rVV10 predicts that BaSrTi$_2$O$_6$ (BST50) [Fm$\bar{3}$m] has a lattice constant a of 7.985 Å. r2SCANh predicts that EuB$_6$ (europium hexaboride) [Pm$\bar{3}$m] has a calculated band gap of 0.00 eV. r2SCAN+D4 gives CeRhAs [Pnma] a spin moment of Ce of 0.32 μB. DFT-r2SCAN gives orthorhombic gadolinium scandate a calculated least direct gap of 4.62 eV. r2SCAN0 gives buetschliite (K$_2$Ca(CO$_3$)$_2$) a formation energy of -2.20 eV/atom. Measurements on Ba2YbTaO6 (Fm-3m) find a volume of 14.77 Å³/atom (diffraction). DFT (LDA) gives Ba2YbTaO6 [Fm-3m] a volume of 14.2 Å³/atom. In experiments on BAs (F-43m), the highest zone-centre phonon is 698 cm⁻¹ (zinc blende, single crystal, 294 K, Raman spectroscopy). DFT-PBE predicts that zinc-blende boron arsenide (remark: without LO-TO splitting) has a highest zone-center phonon frequency of 678 cm-1. As measured, Ba2ZnSi2O7 (C2/c) has a volume of 14.81 Å³/atom (293 K, diffraction). PBE0 predicts that Ba$_2$ZnSi$_2$O$_7$ [C2/c] has a volume of 15.0 Å³/atom.